DFT results

crystal & space group & case & method & remark & volume [Å³ per atom] & experiment \\
\hline
stannic sulfide & I4̄2d & - & PET-OMat-S+D3(BJ) (machine-learned potential) & doubtful: it relaxed to a cell whose proportions differ from the given one's by over 8% & 26.4 & - \\
IrCu₂NiAl₄ & Pmm2 & - & GGA-PBEsol & - & 12.8 & - \\
Mg2SSe & P3m1 & at 10 GPa & GGA-PBE & - & 19.0 & - \\
vacancy-ordered double perovskite caesium zirconium chloride & - & - & GGA-PBE & - & 34.7 & volume 31.50 Å³/atom (diffraction) \\
InAl7N8 & P4/mmm & +1% biaxial strain in the (001) plane & GGA-PBEsol & - & 9.1 & - \\
Al₃P₂As & P3̄m1 & ε_biax = +2% in the (0001) plane & GGA-PBEsol & - & 17.0 & - \\
beta′-AgZn & Pm-3m & +1% uniaxial strain along [111] & GGA-PBE & - & 16.2 & unstrained AgZn (Pm-3m): volume 15.72 Å³/atom (diffraction) \\
trigonal tellurium & P3₁21 & - & GGA-PBE & - & 35.1 & volume 33.77 Å³/atom (diffraction) \\
Cs₂RbInF₆ & Fm3̄m & - & LDA & - & 19.6 & - \\
ScIn₂GaO₆ & R3 & ε_biax = -1.5% in the (0001) plane & GGA-PBE & - & 11.9 & - \\
θ-Al2O3 & C2/m & - & MACE-MPA-0 (machine-learned potential) & - & 9.7 & volume 9.37 Å³/atom (diffraction) \\
IrCo₃Si₄ & R3 & - & GGA-PBEsol & - & 11.3 & - \\
theta-CuGa2 & P4/mmm & - & MACE-MPA-0 (machine-learned potential) & - & 15.8 & volume 15.59 Å³/atom (diffraction) \\
vacancy-ordered double perovskite cesium chlorostannate & - & - & PET-MAD-S 1.6 (machine-learned potential) & - & 31.9 & volume 30.77 Å³/atom (diffraction) \\
TaVTe8 & P422 & +1.2% biaxial strain in the (110) plane & GGA-PBE & - & 30.4 & - \\
Ge₅SiN₈ & F4̄3m & ε_biax = +2% in the (111) plane & GGA-PBE & - & 10.3 & - \\